Q: What does PBEsol give for LiC [P6_3/mmc]?
A: The ρ is 1.436 g/cm^3, the mean nearest-neighbour (NN) spacing is 1.960 Å, the lattice constant a is 3.593 Å, the lattice parameter c is 3.920 Å and the shortest interatomic distance involving Li is 1.960 Å.
In the lab, LiC (orthorhombic, Immm) shows a density of 1.3 g/cm³.

Task: estimate the PBE+D3 result for PbFCl-type lanthanum fluorosulfide.
Answer: theoretical band gap 1.41 eV
When it is measured, the optical gap is 3.0 eV (tetragonal, PbFCl type, diffuse reflectance).

Q: What does PBEsol give for YSc4N5 [I4/m] (biaxially strained by -1% in the (110) plane)?
A: The strain energy is 3.416 meV/atom and the average of the two in-plane principal stresses (tension taken as positive) is -4.699 GPa.

Q: What does PBE give for Co5Pt2Cu [P3m1] (remark: doubtful: it includes the strain energy of another functional's geometry)?
A: The ΔHf is 0.05 eV per atom.

Task: estimate the PBE result for NbTiSiGe [Pmmm] (keeping the ZrTiSiGe lattice).
Answer: density of states within about 0.2 eV of the Fermi energy 0.681 states/eV per atom and ⟨vF⟩ 4.244 10⁵ m/s

Task: estimate the PBEsol result for SiGe [Fmmm] (remark: without LO-TO splitting).
Answer: top zone-centre optical mode 481 cm^-1
When Si0.5Ge0.5 (diamond-type random alloy, Fd-3m) is measured, the highest zone-centre phonon is 490 cm⁻¹ (film, 300 K, Raman scattering).

Task: estimate the PET-OMAD-S+D3(BJ) (machine-learned potential) result for Ag2TaNbO6 [R3] (biaxially strained by +2% in the (11-20) plane).
Answer: volume per atom 12.0 Å³ per atom

Task: estimate the PBE result for HgMnSSe [P3m1] (remark: not the ground state).
Answer: maximum site-projected spin moment 4.198 Bohr magnetons

Task: estimate the PBEsol result for ZrWAl6 [C2/m] (biaxially strained by +1% in the (001) plane).
Answer: longest W bond length in the first coordination shell 2.913 Å and perpendicular strain ε⊥ along the (001) normal -0.651 %

Task: estimate the PBE result for SnPb2S3 [I4/mmm] (+1.5% strain applied along the [001] axis).
Answer: mean transverse normal strain -0.165 %

Task: estimate the PBE+U result for Ag14Co2O9 [P-3].
Answer: lattice constant a 7.326 Å and lattice parameter c 8.220 Å

Q: What does PBEsol give for Ba4Mg2In2Si3Ge [Fmm2] (-1% uniaxial strain along [001])?
A: The volume per atom is 29.6 Å³ per atom.

Q: What does PBE give for PdSi (palladium monosilicide) [Pmmn] (keeping the NiSi lattice) (remark: without LO-TO splitting)?
A: The top zone-centre optical mode is 493 cm^-1.

Q: What does PBEsol give for HfNbO4 [Pc]?
A: The volume per atom is 10.6 Å³ per atom.

Task: estimate the PBEsol result for rock-salt lanthanum monotelluride.
Answer: c44 7.72 GPa

Task: estimate the PET-OMat-S (machine-learned potential) result for PdNi3Si4 [Pm].
Answer: ΔHf -0.47 eV per atom